First-principles data

crystal; symmetry; case; method; mean atomic volume [Å³/atom]; measured
monoclinic Co₆PdFe₂; C2/m; -; DFT-PBEsol; 11.1; -
rhombohedral In₃Al₄As₄Bi₃; R3m; 4 GPa; PET-OMat-S (machine-learned potential); 28.0; -
Fe2Co9Pd; P3m1; +2% uniaxial strain along [0001]; DFT-PBEsol; 11.1; -
rhombohedral CuSr₂O₂I; R-3m; -2.4% (0001) biaxial strain; DFT-r2SCAN; 23.3; -
TiO2; P63/mmc; -; rigid-ion Morse (force field); 23.3; TiO2 (P42/mnm): volume 10.41 Å³/atom (diffraction)
rhombohedral CuAg₃Se₂; R32; -1% (11-20) biaxial strain; vdW-DF-C09; 20.9; -
CaVCrB6; Imm2; +1.6% biaxial strain in the (001) plane; HSE12s; 9.4; -
cubic SnZr₅N₈; F-43m; -; DFT-PBEsol; 13.4; -